In experiments on unstrained VCa2N3 (C2/c), the volume is 14.09 Å³/atom (293 K, diffraction).
Q: What does PBEsol give for VCa₂N₃ (space group No. 15) (+2.25% biaxial strain in the (001) plane)?
A: The cell volume per atom is 14.1 Å³/atom.

Q: What does PET-MAD-S 1.6 (machine-learned potential) give for AlIn₃P₂As₂ (space group No. 8)?
A: The cell volume per atom is 25.6 Å³/atom.

Task: estimate the PBE result for NiPtGeSi (space group No. 31) (+1.6% biaxial strain in the (100) plane).
Answer: cell volume per atom 14.9 Å³/atom

Q: What does PBEsol+D3(BJ) give for Al₃B₅N₈ (space group No. 38) (at 4 GPa)?
A: The cell volume per atom is 9.4 Å³/atom.

Task: estimate the PET-MAD-S 1.6 (machine-learned potential) result for ordered AlP₀.₂₅As₀.₇₅ (space group No. 115).
Answer: cell volume per atom 22.3 Å³/atom

Q: What does PBE give for ordered Pd₂Ge₀.₅Si₀.₅ (space group No. 59)?
A: The cell volume per atom is 14.9 Å³/atom.

Task: estimate the PBEsol+D3(BJ) result for SnCuIn (space group No. 139).
Answer: cell volume per atom 19.8 Å³/atom

Task: estimate the PBEsol result for Ti₂VHfO₈ (space group No. 35) (-1% biaxial strain in the (100) plane).
Answer: cell volume per atom 10.6 Å³/atom

Task: estimate the PET-MAD-S 1.6 (machine-learned potential) result for TiPt3Si3Ge (space group Pm) (+2% uniaxial strain along [010]).
Answer: cell volume per atom 15.7 Å³/atom

Task: estimate the PBE result for In2AsSb (space group P-4m2) (at 1.5 GPa).
Answer: cell volume per atom 31.9 Å³/atom

Q: What does optB88-vdW give for Sn₂PbBaO₆ (space group No. 38) (+3% biaxial strain in the (001) plane)?
A: The cell volume per atom is 15.3 Å³/atom.

Q: What does PBE give for Ti₂RuHfO₈ (space group No. 89)?
A: The cell volume per atom is 10.1 Å³/atom.

Task: estimate the LDA result for Si3C2Ge (space group P3m1).
Answer: cell volume per atom 13.3 Å³/atom

Task: estimate the PBE result for Zr₂PbBaO₆ (space group No. 123) (at 5 GPa).
Answer: cell volume per atom 14.6 Å³/atom

Q: What does SevenNet-l3i5 (machine-learned potential) give for Al₂Hf₃Ba₃C₂ (space group No. 115) (remark: doubtful: it relaxed to a cell whose proportions differ from the given one's by over 8%)?
A: The cell volume per atom is 26.1 Å³/atom.

Task: estimate the PBEsol result for AlCuAg₂ (space group No. 123) (at 8 GPa).
Answer: cell volume per atom 14.1 Å³/atom